Computed values

Calculations on dialuminum triselenide [Cc] (spin polarization neglected) with HSE06+D3 yield a computed electronic band gap of 3.04 eV. As measured, Al2Se3 (α, monoclinic, Cc) has a band gap of 3.1 eV.
Calculations on rock-salt lanthanum monophosphide [Fm-3m] with HSE06 hybrid DFT yield a computed electronic band gap of 0.12 eV.
With HSE06 hybrid DFT, we obtain for BaCd2P2 [P-3m1] a computed electronic band gap of 1.54 eV. In the lab, it shows a band gap of 1.46 eV (powder, photoluminescence).
Calculations on beryllium telluride [P63mc] with HSE06 hybrid DFT yield a computed electronic band gap of 2.88 eV. As measured, BeTe (F-43m) has a band gap of 2.8 eV.
With r2SCAN meta-GGA, we obtain for NiPV [Pnma] a computed electronic band gap of 0.00 eV.
Calculations on CsCuO [I4/mmm] with r²SCAN+rVV10 yield a computed electronic band gap of 1.20 eV.
With rev-vdW-DF2, we obtain for titanium(IV) selenide [P63mc] a computed electronic band gap of 0.00 eV. Experimentally, TiSe2 (1T, normal state (1x1x1), P-3m1) has a band gap of 0.08 eV (300 K, ARPES).
With r2SCAN meta-GGA, we obtain for CaRuSi3 [I4mm] (spin polarization neglected) a computed electronic band gap of 0.00 eV.